Compound & Symmetry & Functional & Result & measured \\
\hline
Nb$_{2}$CrRh$_{9}$ & P4/mmm, No. 123 & r²SCAN & max. atomic-sphere spin moment m$_{s}$ 2.67 Bohr magnetons & - \\
RbCaRhCl6 & P312 & r2SCAN+rVV10 & electron band mass 8.20 m₀ & - \\
Y$_{6}$BiSe$_{5}$ & C2/m, No. 12 & r2SCAN+rVV10 & absorptive part of the interband relative permittivity at 0.5 eV 47; absorptive part of the interband relative permittivity at 0.75 eV 37; absorptive part of the interband relative permittivity at 1 eV 16; absorptive part of the interband relative permittivity at 1.25 eV 7.7; absorptive part of the interband relative permittivity at 1.5 eV 4.9; absorptive part of the interband relative permittivity at 2 eV 2.9 & - \\
Mo$_{3}$Co$_{3}$N & Fd$\bar{3}$m, No. 227 & r²SCAN & shear modulus G 106 GPa; Young's modulus E 280 GPa; Poisson ratio (ν) 0.32; volumetric mass density 9.52 g cm⁻³; modulus of hydrostatic compression 257 GPa; A$_{U}$ 0.06 & bulk modulus = 350 GPa (powder, X-ray diffraction in a diamond anvil cell) \\
YRu$_{4}$Sn$_{6}$ & I$\bar{4}$2m, No. 121 & r²SCAN & plasma frequency ω$_{p}$ 1.46 eV; v$_{F}$,rms 1.61 ×10⁵ m/s; λ × ρ$_{0}$ 39.6 ×10⁻¹⁶ Ω m²; lowest plasma frequency ω$_{p}$ 1.43 eV; largest principal plasma frequency 1.53 eV; electrical resistivity times electron mean free path (ρ·λ) for transport along the best axis 34.2 ×10⁻¹⁶ Ω m² & - \\
In$_{4}$Br$_{7}$ & R$\bar{3}$m, No. 166 & r2SCAN+rVV10 & VB1–VB2 splitting 0.08 eV & - \\
Ra$_{2}$CaSeO$_{6}$ & Fm$\bar{3}$m, No. 225 & r²SCAN & main component V$_{zz}$ of the EFG tensor at Ra 0.00 ×10²¹ V/m²; main component V$_{zz}$ of the EFG tensor at Ca 0.00 ×10²¹ V/m²; main component V$_{zz}$ of the EFG tensor at Se 0.00 ×10²¹ V/m²; main component V$_{zz}$ of the EFG tensor at O 15.1 ×10²¹ V/m²; O-site field-gradient asymmetry parameter 0.00; size of the O NMR quadrupolar coupling C$_{Q}$ 9.37 MHz & - \\
Zr3Cu2AuAl3 & P-62m & r²SCAN & real part ε$_{1}$ of the complex permittivity for 633 nm light 3.1; imaginary part of the dielectric constant at a wavelength of 633 nm 24 & - \\